Crystal	Space group	System	Functional	Average volume per atom [Å3/atom]	measured
RuSb	Pnma, #62	under biaxial strain of +1.6% in the (010) plane	PBEsol	18	unstrained RuSb (Pnma): volume = 18.15 Å³/atom (diffraction)